Simulation summary

Formula & Symmetry & System & expt. & Method & Remark & Result \\
\hline
ordered Cd0.5Hg0.5S0.5Te0.5 & Pmm2, #25 & - & - & MACE-MPA-0 (machine-learned potential) & - & VRH shear modulus G 13.43 GPa; Young's modulus E in the Hill approximation 36.11 GPa; Poisson's ratio (Voigt–Reuss–Hill average) 0.345 \\
tantalum pentoxide & C2/m, #12 & (0 0 1) slab, 3.4 Å thin film & bulk Ta2O5 (Amm2): band gap = 4.0 eV (powder, diffuse reflectance) & HSE06@PBE & - & theoretical min. direct gap 2.871 eV \\
4H hexagonal silver & - & (0001) slab, 11.7 Å thin film & Ag (Fm-3m): work function = 4.74 eV & PBEsol & doubtful: the k-mesh, or the interpolation on it, may be too coarse & work function 4.56 eV \\
BiScO2Se & Cmcm, #63 & - & - & PBE & - & theoretical VBM–CBM gap 0.95 eV \\
ordered IrAl0.75Ga0.25 & Im-3m, #229 & - & - & PBEsol & doubtful & near-Fermi-level density of states (DOS, window half-width ≈ 0.4 eV) 0.287 states/eV per atom \\
CuAg3O2 & R-3m & - & - & MACE-MPA-0 (machine-learned potential) & - & incompressibility 64 GPa \\
Sc2InGaO6 & P-3m1 & - & - & PBE & - & theoretical maximum gap around the Fermi energy 1.989 eV; theoretical highest occupied to lowest unoccupied eigenvalue gap 1.989 eV \\
Bi2GeO5 & Cmc2_1, #36 & - & Bi2GeO5 (orthorhombic, Cmc21): optical gap = 3.35 eV (powder, nanostructure, from absorption edge near 370 nm, nanosheet microflowers, UV-vis diffuse reflectance) & HSE06 & - & theoretical maximum gap around the Fermi energy 3.760 eV; theoretical highest occupied to lowest unoccupied eigenvalue gap 3.760 eV \\
wulfenite (lead molybdate) & I4_1/a, #88 & (0 0 1) slab, 12.3 Å thin film & - & PET-OMAD-S (machine-learned potential) & - & surface energy per unit area 0.26 J/m^2 \\
orthorhombic magnesium silicon nitride & Pna2_1, #33 & Al on the Si site (Al_{Si}), 25% Al-doped & - & r2SCAN & - & net spin magnetic moment per cell 0.995 μB; largest atomic spin magnetic moment 0.126 μB \\
zirconium niobium carbide ZrNbC2 & R-3m, #166 & (11-20) slab, 8.0 Å thin film & - & PBEsol & - & near-Fermi-level density of states (DOS, window half-width ≈ 0.2 eV) 0.294 states/eV per atom \\
InAlPSb & Pmm2 & Zn substituting for Al, 1 in 8 & - & PBEsol & - & lattice parameter a 4.127 angstrom; lattice constant b 4.266 angstrom; cell length c 6.100 angstrom; mean dopant-site bond length (CN = 4) 2.496 angstrom; relative change in volume per atom -0.475 % \\